zirconium sulfide (Zr₃S₂) (P6₃/mmc)
functional: DFT (r2SCAN)
shear modulus: 65 GPa
Young's modulus: 169 GPa

cesium platinum sulfide (Cs₄Pt₃S₅) (R3̄)
functional: DFT (r2SCAN)
density: 5.70 g/cm³
cohesive energy: 3.87 eV/atom

ordered InSb₀.₅As₀.₅ (P4̄m2)
functional: HSE06+D3
calculated band gap: 0.32 eV
experiment: InSb0.5As0.5 (alloy, zinc blende, F-43m): band gap 0.11 eV (film, 5 K, magneto-infrared transmission)

Al₂TeO₆ (Pbcn)
functional: DFT (r2SCAN)
density: 5.40 g/cm³
energy above competing phases: 35 meV/atom
cohesive energy: 5.29 eV/atom

Mg3HgSe4 (P-43m)
functional: perturbation theory (r2SCAN)
electronic permittivity, as AMSET was given it: 5.3

GeOsS (Pmn2₁)
functional: hybrid DFT (HSE06)
least vertical distance from the electrons' band to the next, near its edge, in HSE06, up to 5 eV: 0.53 eV

Au2S (Pn-3m)
functional: r2SCAN+rVV10
density: 9.77 g/cm³
energy above competing phases: 27 meV/atom
cohesive energy: 3.60 eV/atom
experiment: density 11 g/cm³ (cubic, 298 K)

lithium zirconium tungsten nitride (Li₂ZrWN₄) (Pc)
functional: hybrid DFT (HSE06)
calculated least direct gap: 3.26 eV
calculated band gap with spin-orbit coupling: 2.72 eV

Rh2O3(II)-type Cr₂O₃
functional: HSE06, on the structure from r2SCAN+U
electronic permittivity in HSE06: 5.46
experiment: Cr2O3 (R-3c): electronic permittivity 6.5 (from n squared)

tungsten rhenium carbide (WRe₃C₂) (P6̄m2)
functional: DFT (r2SCAN)
bulk modulus: 409 GPa

Y-Au-Cd compound Y₂Au₆Cd (Immm), (100)-oriented surface
functional: DFT (r2SCAN)
surface energy: 1.07 J/m2

bismuth vanadium oxide (Bi₃V₃O₁₁) (R3̄), gap: HSE06, wavelength: 248, period: 100, width: 30, height: 150
functional: r2SCAN with the gap of HSE06, with independent particles
film's refractive index n at 248 nm: 2.60
film's extinction coefficient k at 248 nm: 1.06

Ti3WC4 (C2/m)
functional: DFT-PBEsol
net magnetic moment: 0.00 μB/atom

hafnium chloride (HfCl₂) (P6₃/mmc), temperature: 300
functional: Boltzmann equation in r2SCAN+rVV10
mean lattice thermal conductivity in r2SCAN (with dispersion forces for layers and chains) at 300 K: 47.2 W/(m K)
lattice thermal conductivity in its worst direction at 300 K by the Boltzmann equation in r2SCAN: 1.62 W/(m K)
ratio of the best direction's lattice thermal conductivity to the worst's at 300 K by the Boltzmann equation in r2SCAN: 43.30
mean width of the phonons, as a share of their frequency, at 300 K by the Boltzmann equation in r2SCAN: 0.32 %
share of the lattice thermal conductivity that is tunnelling between modes at 300 K by the Boltzmann equation in r2SCAN: 0.10 %

Nb-Mo-Ru-Ga compound Nb₃Mo₂Ru₂Ga₂ (I4/mmm)
functional: DFT-PBEsol
density: 9.79 g/cm³
energy above competing phases: 89 meV/atom
states at Fermi level: 0.57 per eV per atom

Zn₂SiO₄ (Pnma)
functional: DFT (r2SCAN)
electronic permittivity: 3.40
lowest optical vibration at Γ: -20 cm⁻¹
highest vibration at Γ, with the longitudinal shift: 1036 cm⁻¹

ZnGaAlSiN₄ (I4̄), temperature: 600, bands: hse06, doping: 21
functional: r2SCAN's bands fitted to HSE06's (with spin-orbit coupling)
band gap of the bands used, in HSE06 with spin-orbit coupling, negative for an overlap: 4.48 eV

ScRu4B4 (I41/acd)
functional: DFT (r2SCAN)
shear modulus: 101 GPa
Young's modulus: 268 GPa

ZnGa₂ON₂ (P3m1)
functional: hybrid DFT (HSE06)
volume: 11.6 Å³/atom

Cu7MgGe8O24 (P2/m), temperature: 300
functional: Boltzmann equation in r2SCAN
remark: without scattering by spins
mean lattice thermal conductivity at 300 K by the Boltzmann equation in r2SCAN: 6.93 W/(m K)

GaAlGe₄As₂ (R3m)
functional: r2SCAN+rVV10
shear modulus: 49 GPa
Young's modulus: 121 GPa

beta-FeP₄
functional: derived from AMSET without the carriers' screening of phonons (r2SCAN's bands fitted to HSE06's, with spin-orbit coupling), and from the phonons' Boltzmann equation (r2SCAN)
peak figure of merit with holes at 600 K for the lattice scaled from 300 K: 0.13

Hg₂Ga₄GeSiP₈ (P4̄2m)
functional: hybrid DFT (HSE06)
volume: 21.1 Å³/atom

copper arsenide (Cu₃As) (Pmmn)
functional: DFT (r2SCAN)
shear modulus: 32 GPa
Young's modulus: 88.9 GPa